Simulation summary

PBE run on Ge3C, (11-20) film, about 7 Å thick, with Si for the outermost Ge finished: electron affinity = 4.46 eV
PET-MAD-S 1.6 (machine-learned potential) run on Pt2GeSi [Pmc21], (010) surface, 11.9 Å film finished: surface energy = 1.77 J/m2
PBEsol run on (0001) potassium antimonide surface [P63/mmc], 5.3-Å-thick slab finished: calculated band gap = 0.56 eV [observed: K3Sb (hexagonal, P63/mmc): band gap 1.1 eV (n-type photocathode)]
PBEsol run on (010) ZnCd2S2Se surface [Imm2], 18.2-Å-thick slab finished: surface energy = 0.44 J/m2
PBEsol run on ordered Si0.5Ge2.5N4 [I-4] finished: static dielectric constant = 11.6
PBEsol run on hafnium trialuminide [C2/m], v_Al^{0} defect (site 2 of 3), 32-atom host supercell, Hf-rich regime finished: formation energy = 1.37 eV
PBEsol run on (100) Cu2As surface [P4/nmm], 9.4-Å-thick slab finished: mean distance to the nearest neighbour = 2.415 Å, distance between the film's outermost nuclei = 7.772 Å, shortest distance between two atoms = 2.370 Å
PBE0@PBE run on wurtzite gallium nitride [P63mc] finished: calculated smallest direct gap = 3.854 eV [observed: band gap 3.39 eV (300 K)]
r2SCAN+D3(BJ) run on TaW2ZrSe5S3 [Pm] finished: density of states within about 0.4 eV of the Fermi level = 0.422 states/eV per atom, energy of mixing from TaW2ZrS8 and TaW2ZrSe8 in the Pmm2 structure = 7.477 meV/atom
PBEsol run on (100) Si3CGe2 surface [I-4m2], 3.6-Å-thick slab finished: ionization potential = 4.25 eV
PBEsol run on FeNaCs2F6 [Fm-3m] finished: magnetic moment = 0.50 μB/atom
PET-MAD-S 1.6 (machine-learned potential) run on La2Pd4CdPb [P-3m1] finished: shear modulus (Hill average) = 25.45 GPa, Young's modulus (Hill average) = 69.09 GPa, elastic constant C11 = 120.6 GPa, elastic constant C12 = 70.56 GPa, elastic constant C13 = 60.47 GPa, elastic constant C33 = 106.4 GPa
PBE run on ordered K0.5Rb0.5Au [Fm-3m], v_Au^{0} defect, pure-element reservoirs, 32-atom supercell (remark: doubtful) finished: formation energy = -0.03 eV
CHGNet 0.3.0 (machine-learned potential) run on rutile-type ruthenium dioxide finished: volume = 10.8 Å³/atom [observed: volume 10.46 Å³/atom (diffraction)]
MACE-MPA-0 (machine-learned potential) run on ordered MgSn0.5Ge0.5O3 [R3], Si_Ge defect, sublattice concentration 1/4 finished: substitution energy = -2.56 eV
MACE-MPA-0 (machine-learned potential) run on Nb2HfCN2 [C2/m] finished: volume = 11.4 Å³/atom
PBEsol run on barium yttrium ruthenate [Fm-3m] finished: lattice constant a = 8.312 Å [observed: a = 8.333 Å (295 K, synchrotron X-ray powder diffraction)]
PBE run on (001) Mo2W surface [Fmmm], 13.5-Å-thick slab finished: surface energy = 2.87 J/m2
r2SCAN+rVV10 run on WSTe [Pm] finished: calculated band gap = 0.00 eV
PBE run on (110) B2 RhMg surface, 6.5-Å-thick slab finished: work function = 4.37 eV
PET-OMat-S (machine-learned potential) run on Al2YLaO6 [R32], Pb_Al defect, sublattice concentration 1/8 finished: substitution energy = 8.38 eV
PBEsol run on Ga5AlSb6 [P2], neutral Ga vacancy (site 3 of 3), 24-atom cell finished: mean outward shift of the defect site's first shell of neighbours = -0.309 Å, largest shift of a host atom = 0.344 Å
PW91 run on (001) HfAgRbTe3 surface [P21/m], 10.0-Å-thick slab finished: ionization potential = 5.05 eV
PBEsol run on Ga3AlAs2P2 [Cm], (010) surface, 5.9 Å film finished: electron affinity = 5.04 eV
LDA run on (110) CoVSi surface [F-43m], 11.4-Å-thick slab finished: work function = 4.72 eV
AM05 run on ordered Cd0.5Mg0.25Zn0.25S0.75Te0.25 [Pm] finished: calculated widest gap near the Fermi level = 1.162 eV, calculated gap between filled and empty levels = 1.162 eV
PBEsol run on TlInS2-III [P63/mmc], (11-20) surface, 7.7 Å film finished: surface energy = 0.35 J/m2
RPBE run on InGaZnO4 [R3m], Pb substituting for Ga, 1 in 4 (remark: doubtful) finished: net spin moment of the cell = 0.112 μB, largest spin moment on one atom = 0.028 μB
LDA run on (110) NiPtSi surface [F-43m], 7.7-Å-thick slab finished: density of states within about 0.2 eV of the Fermi level = 0.527 states/eV per atom
PBEsol run on (100) WTa surface [Cmmm], 9.6-Å-thick slab finished: mean distance to the nearest neighbour = 2.693 Å, distance between the film's outermost nuclei = 7.896 Å, shortest distance between two atoms = 2.630 Å
PET-OMat-S (machine-learned potential) run on PdNiSi [Amm2] finished: formation energy = -0.56 eV/atom
PBE run on Pt2Pd3 [Immm], (001) surface, 7.0 Å film finished: mean distance to the nearest neighbour = 2.713 Å, distance between the film's outermost nuclei = 5.412 Å, shortest distance between two atoms = 2.706 Å